Nb2WTaMo (space group Amm2)
functional: GGA-PBE
ΔHf: -0.09 eV atom⁻¹

CdMgSSe (space group P3m1, #156)
functional: GGA-PBEsol
a-axis lattice constant: 4.170 Å
c lattice constant: 6.733 Å
crystallographic density Dx: 4.058 g/cm³
average distance from each atom to its closest neighbor: 2.497 Å
minimum nearest-neighbour distance: 2.448 Å

NbN (space group I41md, #109)
functional: SevenNet-0 (machine-learned potential)
second-order elastic constant C44: 128.6 GPa
νH: 0.298
polycrystalline P-wave velocity: 7.913 km/s
polycrystalline transverse sound velocity: 4.242 km/s
elastic-constant Debye temperature TD: 632.7 K
experimental value: NbN (hexagonal epsilon-NbN, P63/mmc): Poisson's ratio 0.272 (ceramic, 300 K, ultrasonic interferometry), longitudinal speed of sound 8.77 km/s (ceramic, 300 K, ultrasonic interferometry), transverse speed of sound 4.91 km/s (ceramic, 300 K, ultrasonic interferometry); NbN (phase not stated): Debye temperature 309 K

CdBrCl (space group Cm, #8)
functional: DFT-LDA
calculated Eg: 2.96 eV